Computed values

SevenNet-0 (machine-learned potential) predicts that MnFe2Sn (P4/mmm) (remark: doubtful: it relaxed to a cell whose proportions differ from the given one's by over 8%) has a volume per atom of 13.8 Å^3/atom.

r2SCAN predicts that monoclinic Hg2PbBi5 (Cm, no. 8) ((010) in-plane biaxial strain of +0.8%) has a computed band gap of 0.00 eV.

HSE06 gives NbMoGa6 (P4/mmm) (remark: without LO-TO splitting) a highest-frequency Γ mode without LO–TO splitting of 251 cm⁻¹.

r2SCAN predicts that tetragonal strontium orthoplumbate (Sr2PbO4) (I4/mmm, no. 139) has a volume per atom of 16.3 Å^3/atom. As measured, Sr2PbO4 (Pbam) has a volume of 15.47 Å³/atom (diffraction).

r2SCAN gives MgHg4S2Se3 (R3m) a volume per atom of 27.5 Å^3/atom.

DSH predicts that tetragonal CsNaTlPO4 (I-4, no. 82) has a computed band gap of 6.49 eV.

PBE+U gives monoclinic Co3BSbO7 (Cm, no. 8) a magnetic moment of 0.00 μB per atom.

PET-OMAD-S (machine-learned potential) predicts that orthorhombic Lu4AsTe3 (Cmmm, no. 65) has a volume per atom of 26.1 Å^3/atom.

r2SCAN gives tetragonal PbGeSi4N8 (I-4, no. 82) ([100]–[001] shear strain: +3%) a strain energy per atom of 4.650 meV/atom and a τ of 4.619 GPa.

PBEsol gives triclinic Cs2NaLi2Br5 (P1, no. 1) (+1.5% uniaxial deformation along [100]) (remark: doubtful: the cell's symmetry or starting geometry may have kept it from a lower structure) a mean lateral strain ε_lat of -0.508 %.

BLYP predicts that trigonal RuTi2O6 (P312, no. 149) has a magnetic moment of 0.21 μB per atom.

r2SCAN+rVV10 predicts that rhombohedral PbSrPBr (R3m, no. 160) (+1.5% uniaxial deformation along [1-100]) has an effective mass of electrons of 0.28 m_0.

PBEsol predicts that orthorhombic SrPb3Ti4O12 (Amm2, no. 38) has a hole conductivity effective mass (directional harmonic mean) of 0.597 m_0.

PBEsol gives tetragonal Fe3Pt4Si (I4/mmm, no. 139) a compression modulus of 230 GPa.

r2SCAN gives WPdSi (Pnma) (on the lattice of TiPdSi) a DOS near EF (about ±0.4 eV) of 0.516 states/eV per atom.

r2SCAN predicts that cubic Be4FeGe (F-43m, no. 216) (remark: doubtful) has a VRH Poisson's ratio of 0.245.